First-principles data

| Crystal | Symmetry | Method | Remark | Result | expt. |
|---|---|---|---|---|---|
| P21/c barium orthotitanate (001)/Imma silicon triboride (110) | - | r2SCAN+rVV10 with HSE06 band edges | - | valence offset (film less substrate) -3.20 eV; conduction offset (film less substrate) 0.375 eV | - |
| Fm-3m lithium antimonide (110)/Fm-3m magnesium germanide (110) interface, fit 2 | - | r2SCAN+rVV10 | - | work of separation 1.62 J/m²; shortest distance across 2.65 Å; interface dipole 0.0299 eV | - |
| In0.75Ga0.25As–indium phosphide heterointerface, coherently strained to (001)-oriented InP | - | HSE06+SOC | - | electron barrier from the first layer into the second 0.428 eV; hole barrier from the first layer into the second 0.508 eV; calculated first layer's gap 0.448 eV; calculated second layer's gap 1.38 eV | - |
| lead metastannate–silver tantalate heterointerface, coherently strained to (001)-oriented KNb0.5Sb0.5O3 | - | a dielectric-dependent hybrid+SOC | - | hole barrier from the first layer into the second -0.0933 eV; calculated first layer's gap 3.18 eV; calculated second layer's gap 3.24 eV | - |
| In3ClF2 | P213 | r2SCAN+rVV10 | - | formation energy -1.50 eV/atom | - |
| hafnium disulfide/SiH van der Waals heterostructure | - | r2SCAN+rVV10 | - | binding energy 8.70 meV/Å²; spacing 2.65 Å; interface dipole 0.0229 eV | - |
| P63/mmc MoS2(0001) on P4/nmm SnO(001) | - | r2SCAN+rVV10 | - | work of separation 0.279 J/m²; shortest distance across 3.81 Å; interface dipole 0.327 eV | - |
| SnSe2 on InSe | - | HSE06 with r2SCAN's spin-orbit shift | - | calculated lower sheet's gap 2.39 eV; calculated upper sheet's gap 1.45 eV | - |
| P-3m1 magnesium chloride (0001)/F-43m cadmium telluride (111)A interface, fit 3 | - | r2SCAN+rVV10 | - | work of separation 0.196 J/m²; shortest distance across 3.51 Å; interface dipole -0.212 eV | - |
| Fm-3m sodium bromide (100)/F-43m zinc telluride (100) interface, fit 2 | - | r2SCAN+rVV10 | - | work of separation 0.385 J/m²; shortest distance across 2.80 Å; interface dipole -1.04 eV | - |
| Fm-3m aluminum(100)/Cmcm vanadium monoboride (010) interface | - | r2SCAN+rVV10 | - | work of separation 3.70 J/m²; shortest distance across 2.35 Å; contact potential 0.357 eV | - |
| ZnCr4Se3S(10-12) surface | P-31m | r2SCAN meta-GGA | - | surface energy 0.58 J/m2 | - |
| CaSb | P63/mmc | r2SCAN meta-GGA | - | shear modulus 23.4 GPa; Young's modulus 58.3 GPa | - |
| In0.875Ga0.125As/Al0.25Ga0.75As0.125Sb0.875 on InP(001) | - | HSE06+SOC | - | electron barrier from the first layer into the second 1.07 eV; hole barrier from the first layer into the second -0.536 eV; calculated first layer's gap 0.369 eV; calculated second layer's gap 0.906 eV | - |
| film of R32 trinickel diselenide (10-11) on Pm-3m barium stannate (100) | - | r2SCAN+rVV10 with HSE06 band edges | this method failed a lab check: a barrier's change between two metals on one substrate | electron barrier 0.136 eV; hole barrier 2.45 eV | - |
| W2Be | I4/mcm | DFT (PBEsol) | - | density 16.21 g/cm³; energy above competing phases 44 meV/atom; states at Fermi level 0.34 per eV per atom | - |
| gallium(II) sulfide/gallium selenide van der Waals heterostructure | - | HSE06 with r2SCAN's spin-orbit shift | - | calculated lower sheet's gap 2.98 eV; calculated upper sheet's gap 3.30 eV | - |
| Cmce phosphorus(010)/P63/mmc molybdenum diselenide (0001) interface | - | r2SCAN+rVV10 | - | work of separation 0.376 J/m²; shortest distance across 3.47 Å; interface dipole 0.0826 eV | - |
| Fm-3m sodium chloride (100)/Pm-3m thallium chloride (110) interface, fit 2 | - | r2SCAN+rVV10 | - | work of separation 0.271 J/m²; shortest distance across 2.96 Å; interface dipole 0.0586 eV | - |
| GaAs0.25Sb0.75–In0.0625Al0.9375As heterointerface, coherently strained to (001)-oriented In0.275Al0.725As | - | HSE06+SOC | - | electron barrier from the first layer into the second -0.108 eV; hole barrier from the first layer into the second 1.25 eV; calculated first layer's gap 0.696 eV; calculated second layer's gap 1.84 eV | - |
| P4/nmm WO3(001) on Pnna GeAsSe(001) | - | r2SCAN+rVV10 with HSE06 band edges | - | valence offset (film less substrate) -2.11 eV; conduction offset (film less substrate) -2.72 eV | - |
| 1L-InSe/vanadium nitride (100) interface | - | r2SCAN+rVV10 | - | unrelaxed work of separation 0.423 J/m²; spacing 3.11 Å; work function of the contact 3.80 eV; change of vacuum level on adding the sheet 0.356 eV | - |
| film of R-3m antimony(0001) on Fm-3m sodium telluride (111) | - | r2SCAN+rVV10 with HSE06 band edges | this method failed a lab check: a barrier's change between two metals on one substrate | electron barrier 2.00 eV; hole barrier 0.716 eV | - |
| SrZnO2 | Pnma | HSE06 hybrid DFT | - | calculated band gap 3.85 eV | SrZnO2 (Pnma): band gap = 3.95 eV (nanostructure, optical absorption edge) |